## PbCdBr4, free-standing 2D crystal, +0.5% biaxial strain in its plane
PET-OMAD-S+D3(BJ) (machine-learned potential) results
elastic strain energy: 0.201 meV/atom
average in-plane stress (tensile positive): 0.131 N/m

## W2MoO9 in Cmmm, +1.6% uniaxial strain along [001], other dimensions held
PET-MAD-S 1.6 (machine-learned potential) results
elastic strain energy: 5.783 meV/atom
axial stress under uniaxial loading (tensile positive): 7.658 GPa

## CsCl-type RuAl, at 4 GPa
DFT-r2SCAN results
a-axis lattice constant: 2.966 Å
crystallographic density Dx: 8.152 g/cm³
mean NN distance: 2.568 Å
shortest Al–X distance (X in the first shell): 2.568 Å
first-shell Al bond distance (max.): 2.568 Å
volume change: -1.718 %
observed: RuAl (Pm-3m) at ambient pressure: a = 2.992 Å (diffraction); RuAl (CsCl type (B2), Pm-3m) at ambient pressure: density = 7.87 g/cm³ (theoretical density)

## anatase TiO2 in I41/amd
DFT-PBEsol results
V/N: 11.3 Å³/atom
observed: volume = 11.36 Å³/atom (diffraction)

## orthorhombic HfZrN in #65, +2% uniaxial strain along [010]
DFT-r2SCAN results
first-shell N bond distance (max.): 2.315 Å
strain averaged over the two transverse directions: -0.420 %

## InAuCu in Imma
SCAN results
V/N: 17.0 Å³/atom

## rhombohedral CdHgSeTe in #160
DFT-HSE06 results
theoretical energy band gap: 0.17 eV

## rhombohedral MgZn4S5 in #160, +3% biaxial strain in the (0001) plane
DFT-PBE results
average electron effective mass: 0.18 m_e

## monoclinic RbMg4ScAs4 in #10
PET-OMat-S (machine-learned potential) results
incompressibility: 47 GPa

## W2CuAl5 in P4/mmm, -0.8% uniaxial strain along [100]
DFT-r2SCAN results
near-Fermi-level density of states (DOS, window half-width ≈ 0.2 eV): 0.093 states/eV per atom
elastic strain energy: 0.498 meV/atom
axial stress under uniaxial loading (tensile positive): -1.459 GPa

## rhombohedral Ga5PAs3Sb in #160
SevenNet-l3i5 (machine-learned potential) results
remark: without LO-TO splitting
ω_max(Γ): 320 cm^-1

## orthorhombic YPb2TaO6 in #38
DFT-PBE results
first-shell Y bond distance (max.): 2.344 Å